First-principles data

At the GAM level, Cs2Na2ZrSe4 [C222, #21] shows a volume per atom of 40.0 Å³/atom.

At the DFT (PBEsol) level, Zn3N2 [Fmmm, #69] (remark: doubtful: it relaxed to a cell whose proportions differ from the given one's by over 8%) shows a volume per atom of 11.5 Å³/atom.

According to mBEEF, Rh2Al2Si [P-3m1, #164] has a volume per atom of 14.5 Å³/atom.

In experiments on unstrained As2S3 (P-1), the volume is 24.42 Å³/atom (diffraction). According to r2SCAN+D3(BJ), As2S3 [P-1] (+1% uniaxial strain along [010]) has a volume per atom of 24.7 Å³/atom.

At the DFT-LDA level, Cd6S2Se3Te [Cm, #8] (-0.8% (001) biaxial strain) shows a volume per atom of 27.2 Å³/atom.

At the r2SCAN meta-GGA level, CuGaBr4 [I-4, #82] shows a volume per atom of 29.7 Å³/atom.

Measurements on UNi2Ge2 (I4/mmm) find a volume of 15.96 Å³/atom (diffraction). At the DFT (PBEsol) level, UNi2Ge2 [I4/mmm] (remark: not the ground state) shows a volume per atom of 15.4 Å³/atom.

According to DFT (PBEsol), Y2Pt5Si2 [P4/mmm] has a volume per atom of 16.8 Å³/atom.